Computed values

## Al9 Cu4 Ni2 (space group P-3m1, trigonal)
r2SCAN results
lattice constant a: 4.088 Å
c-axis lattice parameter: 14.68 Å

## Ge1 La2 Ni2 Si1 (space group P-6m2, hexagonal)
PBEsol results
remark: without LO-TO splitting
highest-frequency Γ mode without LO–TO splitting: 317 cm⁻¹

## Bi4Ge3O12 (space group I-43d), Ti substituting for Bi, 1 in 8
HSE06 results
calculated max. energy gap near EF: 2.967 eV
calculated energy gap between occupied and unoccupied states: 2.967 eV
total spin magnetic moment of the cell: 1 μ_B
max. atomic spin moment ms: 0.716 μ_B
experimental value: undoped Bi4Ge3O12 (eulytite, I-43d): band gap = 4.1 eV (298 K, approximate value)

## TiTa2NbC4 (space group I-4m2), (100) surface, 8.8 Å film
rev-vdW-DF2 results
vacuum work function: 3.92 eV

## β-Ti3Au (space group Pm-3n, cubic)
HSE06 results
near-Fermi-level density of states (DOS, window half-width ≈ 0.4 eV): 0.651 states/eV per atom

## ordered ZnSe0.375Te0.625 (space group P3m1, trigonal), chlorine substitutional on selenium (Cl_Se) (site 3 of 3), 1 in 9
PBEsol results
remark: doubtful: the k-mesh, or the interpolation on it, may be too coarse
average nearest-neighbor distance at the 4-coordinate dopant site: 2.661 Å

## Au8 Ga3 Sn2 (space group C2/m, monoclinic)
PBEsol results
near-Fermi-level density of states (DOS, window half-width ≈ 0.4 eV): 0.313 states/eV per atom

## O1 P2 S3 Sc6 (space group P-1, triclinic), neutral scandium vacancy (V_Sc) (next to 3 P and 3 S), 36-atom cell
PBEsol results
near-Fermi-level density of states (DOS, window half-width ≈ 0.4 eV): 0.351 states/eV per atom

## Co1 O4 V1 (001) surface (space group C2/m, monoclinic), 5.9 Å film
HSE06 results
net magnetic moment μ: 0.33 μ_B/atom

## SrCF (space group C2/m), (010) surface, 4.1 Å film
r2SCAN results
ionization energy: 5.05 eV

## B2 Cr1 (space group P6_3/mmc, hexagonal), neutral chromium vacancy (V_Cr), 48-atom cell, Cr-rich
MACE-MPA-0 (machine-learned potential) results
formation enthalpy: 3.54 eV

## Se1 Sr3 Te2 (space group P-3m1, trigonal), neutral strontium vacancy (V_Sr) (next to 3 Se and 3 Te), 24-atom cell, from the pure elements
r2SCAN+rVV10 results
formation enthalpy: 6.82 eV

## Mo3Pt2N (space group P4132), (001) surface, 3.4 Å film
HSE06 results
remark: doubtful: it includes the strain energy of another functional's geometry
surface energy σ: 2.84 J m-2

## Ag1 Pd1 Sc2 (110) surface (space group Fm-3m, cubic), 4.7 Å film
rev-vdW-DF2 results
near-Fermi-level density of states (DOS, window half-width ≈ 0.2 eV): 1.049 states/eV per atom

## Al1 Ca2 Sr1 (110) surface (space group P4mm, tetragonal), 10.9 Å film
r2SCAN+rVV10 results
vacuum work function: 2.80 eV

## Bi2 S1 Se2 (001) surface (space group Pnma, orthorhombic), 17.3 Å film
HSE06 results
conduction band minimum below the vacuum level: 4.11 eV

## Hf1 In2, (010)-oriented film, about 14 Å thick
PBEsol results
lattice constant a: 4.275 Å
lattice constant b: 4.431 Å
mean nearest-neighbour distance: 2.998 Å
z_max − z_min of the atomic positions: 11.80 Å

## Au4 La1 (space group I4/mmm, tetragonal)
HSE06 results
bulk elastic modulus: 100 GPa

## Br13 Cu3 Li12 Se2 (space group P1, triclinic), close pair
HSE06 results
remark: doubtful
calculated max. energy gap near EF: 1.934 eV

## S1 Sb8 Se5 Te6 (space group Cm, monoclinic)
PET-OMat-S (machine-learned potential) results
remark: doubtful: it includes the strain energy of another functional's geometry
heat of formation: -0.15 eV per atom

## Al2 Fe3 Ge1 (space group P6_3/mmc, hexagonal)
PBEsol results
net magnetic moment μ: 0.72 μ_B/atom

## Hf1 Ni2 Si2 (space group I4/mmm, tetragonal), manganese substitutional on nickel (Mn_Ni), 1 in 10
LDA results
remark: doubtful: it includes the strain energy of another functional's geometry
energy of substitution: 0.79 eV

## spinel MgIn2Se4, neutral selenium vacancy (V_Se), 28-atom cell, from the pure elements
r2SCAN+rVV10 results
formation enthalpy: 2.79 eV

## Cu1 Mn1 Rb1 S1 Te1 (space group C222_1, orthorhombic)
LDA results
remark: not the ground state; doubtful: it includes the strain energy of another functional's geometry
E_mix (ref. RbCuMnTe2 and RbCuMnS2, both I-4m2): 24.05 meV atom⁻¹

## A-site-ordered perovskite LaFe4Cu3O12
BEEF-vdW results
near-Fermi-level density of states (DOS, window half-width ≈ 0.4 eV): 0.526 states/eV per atom
spin polarisation near the Fermi level: -31.65 %
max. atomic spin moment ms: 2.731 μ_B
experimental value: ordered moment = 4.03 μB (for Fe, 50 K, neutron powder diffraction)

## Rb2Mn3S4 (space group Ibam)
PBEsol results
remark: not the ground state; doubtful: it relaxed to a cell whose proportions differ from the given one's by over 8%
calculated energy gap between occupied and unoccupied states: 0.100 eV

## Bi1 K1 Se1 Te1 (11-20) surface (space group R3m, rhombohedral), 8.7 Å film
r2SCAN results
surface energy σ: 0.29 J m-2

## Al3 Rh2 Ti1 (space group P4/mmm, tetragonal)
SOGGA results
near-Fermi-level density of states (DOS, window half-width ≈ 0.2 eV): 0.418 states/eV per atom

## LaPd4Hg (space group F-43m)
BEEF-vdW results
heat of formation: -0.63 eV per atom

## As1 Sc2 Te1 (space group C2/m, monoclinic)
WC results
near-Fermi-level density of states (DOS, window half-width ≈ 0.4 eV): 0.482 states/eV per atom

## Al4 Ca2 Pd1 Pt3 (space group P-4m2, tetragonal), neutral palladium vacancy (V_Pd), 40-atom cell, from the pure elements
HSE06 results
remark: doubtful: it includes the strain energy of another functional's geometry
formation enthalpy: 1.37 eV

## CsSnSe3 (space group P-1), (100) surface, 11.8 Å film
PBEsol results
surface energy σ: 0.17 J m-2